DFT results

Within rVV10, W2STe3 (space group P-3m1) is found to have a volume per atom of 24.4 A^3/atom.
tetragonal BaAlSiF (space group P4/nmm, #129) was studied in HSE06, where its volume per atom equals 21.8 A^3/atom.
cubic MgZrCo4 (space group F-43m, #216) was studied in MS0, where its volume per atom equals 13.3 A^3/atom.
Sr4Bi2O (space group I4mm) was studied in PET-OMat-S+D3(BJ) (machine-learned potential), where its volume per atom equals 31.1 A^3/atom.
Within r2SCAN, BaAu (space group P63/mmc) is found to have a volume per atom of 34.8 A^3/atom. As measured, BaAu (Pnma) has a volume of 32.83 Å³/atom (diffraction).
Within HSEsol, tetragonal Zn2GeTe4 (space group I-4, #82) is found to have a volume per atom of 29.1 A^3/atom.
Within BEEF-vdW, cubic Co3InN (space group Pm-3m, #221) is found to have a volume per atom of 11.6 A^3/atom.
tetragonal ordered Hf0.5Zr0.5GeO4 (space group I-4m2, #119) was studied in r2SCAN+D3(BJ)-ATM, where its volume per atom equals 11.6 A^3/atom.
tetragonal Ba4SbTe2Cl (space group I4/mmm, #139) was studied in PBEsol, where its volume per atom equals 40.4 A^3/atom.
Within PBEsol, tetragonal W2MoNi (space group P4/mmm, #123) is found to have a volume per atom of 14.3 A^3/atom.
Within MACE-MPA-0 (machine-learned potential), Sc4Au6CuAg (space group I4mm) is found to have a volume per atom of 18.5 A^3/atom.
Within HISS, tetragonal CuAgCdGeTe4 (space group I-4, #82) is found to have a volume per atom of 30.2 A^3/atom.
Zn3SSe2 (space group Cc) was studied in PBEsol, where its volume per atom equals 21.2 A^3/atom.
Within SG4, PbSn3Te4 (space group Cmmm) is found to have a volume per atom of 31.3 A^3/atom.
Na3In3SeS5 (space group P31m) was studied in PET-OMAD-S (machine-learned potential), where its volume per atom equals 21.5 A^3/atom.
rhombohedral Sc3In3GaN7 (space group R3m, #160) ((0001) plane strained biaxially by -1%) was studied in PBEsol, where its volume per atom equals 11.3 A^3/atom.